First-principles data

| compound | space group | case | experiment | functional | remark | result |
|---|---|---|---|---|---|---|
| In₂IrO₆ | Pnnm | - | - | DFT-PBEsol | - | formation energy -1.13 eV per atom |
| NaCuF3 | Pnma | (100) surface, 5.6 Å film | - | DFT-HSE06 | doubtful: two programs disagree under PBEsol | net magnetic moment 0.20 μB per atom |
| YSeF | P4/nmm | - | - | DD-RSH-CAM | - | calculated widest gap near the Fermi level 2.258 eV; calculated gap between filled and empty levels 2.258 eV |
| Al₃RhY₃Ge₂ | P6̄2m | - | - | PET-OMAD-S (machine-learned potential) | - | volume 19.2 Å³ per atom |
| Sr3Ti2RhO9 | P-3m1 | - | - | HISS | - | largest spin moment on one atom 0.675 μB |
| Hg₄CdSTe₄ | Imm2 | (100) face, 6.8 Å thick film | - | DFT-r2SCAN | - | mean distance to the nearest neighbour 2.694 Å; distance between the film's outermost nuclei 5.087 Å; shortest distance between two atoms 2.505 Å |
| Ga₂Ag₂Mg₂Ba | R3̄m | - | - | DFT-r2SCAN | - | density of states within about 0.2 eV of the Fermi level 0.524 states/eV per atom |
| Co | P6/mmm | (0001) surface, 3.2 Å film | - | DFT (LDA) | - | density of states within about 0.2 eV of the Fermi level 1.821 states/eV per atom; spin polarisation near the Fermi level -75.82 %; largest spin moment on one atom 1.908 μB |
| Cr2GaC | R3m | - | Cr2GaC (P63/mmc): bulk modulus = 188 GPa (powder, synchrotron XRD in a diamond anvil cell to 50 GPa) | PET-OMat-S (machine-learned potential) | - | bulk modulus 168 GPa |
| AlZr₂Mg | P4/mmm | neutral interstitial argon (Arᵢ), 36-atom cell, chemical potentials of the pure elements | - | TM | doubtful: it includes the strain energy of another functional's geometry | formation energy 5.24 eV |
| Sr4PbSe5 | I4/m | (100) surface, 9.8 Å film | - | DFT-HSE06 | - | mean distance to the nearest neighbour 2.990 Å; distance between the film's outermost nuclei 8.904 Å; shortest distance between two atoms 2.860 Å |
| CsScMnBr6 | P312 | (11-20) surface, 10.2 Å film | - | DFT-HSE06 | - | largest spin moment on one atom 4.659 μB |
| L21 Co₂MnGe | - | antimony-for-manganese substitution (SbMn), site fraction 1/8 | - | PET-OMat-S (machine-learned potential) | - | substitution energy 2.02 eV |
| Ir₄Fe₃InO₁₄ | R3̄m | - | - | DFT-HSE06 | not the ground state; doubtful | net magnetic moment 0.50 μB per atom |
| InS | R-3m | - | InS (β, orthorhombic, Pnnm): band gap = 2.07 eV (indirect) | GW (G0W0 from r²SCAN) | - | calculated band gap 1.90 eV |
| beta-gallium sesquiselenide | - | molybdenum-for-gallium substitution (MoGa) (site 1 of 2), site fraction 1/12 | - | PET-OMat-S (machine-learned potential) | - | substitution energy 2.37 eV |
| Cu₂Pd₂Ba₃ | C2/m | (010) face, 8.7 Å thick film | - | DFT-HSE06 | - | density of states within about 0.2 eV of the Fermi level 0.500 states/eV per atom |
| Y₆SiTe₃Se₂ | C2/m | - | - | DFT-r2SCAN | - | density of states within about 0.4 eV of the Fermi level 0.393 states/eV per atom |
| MgCa₄TeS₄ | Immm | - | - | SCAN | doubtful: it includes the strain energy of another functional's geometry | formation energy -2.10 eV per atom |
| GaAlB₄ | Immm | - | - | PET-OMAD-S (machine-learned potential) | - | volume 9.0 Å³ per atom |
| Sc₅C | R3̄m | phosphorus-for-carbon substitution (PC), site fraction 1/4 | - | DFT-HSE06 | - | substitution energy -0.66 eV |
| BiVO4 | Pbcn | - | - | r²SCAN+rVV10 | - | formation energy -2.16 eV per atom |
| BiAg₃Te₄ | C2/m | phosphorus-for-tellurium substitution (PTe) (next to 4 Ag and 2 Bi), site fraction 1/12 | - | DFT-PBEsol | - | substitution energy 0.93 eV |
| Li₂CO₃ (dilithium carbonate) | P6₃/mmc | - | Li2CO3 (C2/c): formation enthalpy = -1215.9 kJ/mol (298 K) | DFT-HSE06 | - | formation energy -1.81 eV per atom |
| orthorhombic Ba2SiO4 | Pnma | - | formation enthalpy = -2287.8 kJ/mol (298 K) | DFT-PBEsol | - | formation energy -3.08 eV per atom |
| Cu₃Ni₂Pt | P3m1 | - | - | DFT-r2SCAN | doubtful | bulk modulus 188 GPa |
| Au2AgZn | P4/mmm | (110) surface, 6.3 Å film | - | WC | doubtful | density of states within about 0.2 eV of the Fermi level 0.243 states/eV per atom |
| Cs2NaMnH6 | P-3m1 | neutral Cs interstitial, 60-atom cell | - | HISS | - | net spin moment of the cell 13 μB; largest spin moment on one atom 1.898 μB |
| AlB2-type hafnium diboride | - | rhenium-for-hafnium substitution (ReHf), site fraction 1/8 | - | SCAN | - | density of states within about 0.4 eV of the Fermi level 0.181 states/eV per atom |
| PtCo₃La₂As₄ | P4̄m2 | neutral arsenic vacancy (VAs) (site 3 of 3), 30-atom cell, chemical potentials of the pure elements | - | DFT-PBEsol | - | formation energy 3.96 eV |
| SrLa2Cu6 | P6/mmm | (10-10) surface, 6.4 Å film | - | PET-OMAD-S (machine-learned potential) | - | surface energy 1.04 J/m² |
| Ca₂BaP₂ | P3̄m1 | (101̄1) face, 3.6 Å thick film | - | vdW-DF2 | doubtful: it includes the strain energy of another functional's geometry | surface energy 0.51 J/m² |